Calculated properties

Compound & Space group & Case & expt. & Functional & Remark & Highest zone-center phonon [cm-1] \\
\hline
MgTiO3 & Pnma & on the lattice of MgSiO3 & unstrained MgTiO3 (R-3): highest zone-centre phonon 714 cm⁻¹ (powder, 293 K, Raman spectroscopy) & rigid-ion Morse (force field) & without LO-TO splitting & 989 \\
GeSi₅C₂ & Amm2 & - & - & GGA-PBEsol & without LO-TO splitting & 640 \\
Pt2AgAu & P2/m & - & - & SOGGA & without LO-TO splitting & 209 \\
La₄P₃Sb & Cmmm & - & - & r²SCAN & without LO-TO splitting & 255 \\
silver cadmium tin telluride (Ag₂CdSnTe₄) & I4̄2m & - & - & r²SCAN & without LO-TO splitting & 182 \\
BaSrAl₂Ga₂O₈ & P3̄ & +1% biaxial strain in the (0001) plane & - & r²SCAN & without LO-TO splitting & 910 \\
TaIr & P4/mmm & - & - & PET-OMat-S (machine-learned potential) & without LO-TO splitting & 166 \\
HfZrCS & P6₃mc & - & - & GGA-PBEsol & without LO-TO splitting & 602 \\
cadmium mercury zinc selenide (CdHgZn₂Se₄) & P3m1 & at 4 GPa & - & HSE & without LO-TO splitting & 244 \\
zirconium oxide (Zr₃O) & R3̄c & - & - & r²SCAN & without LO-TO splitting & 438 \\
HgCd₃STe₃ & P3m1 & on the lattice of HgZn3STe3 & - & MACE-MPA-0 (machine-learned potential) & without LO-TO splitting & 286 \\
zirconium nitride (Zr₃N₂) & R3̄m & - & - & PET-OMat-S (machine-learned potential) & without LO-TO splitting & 455 \\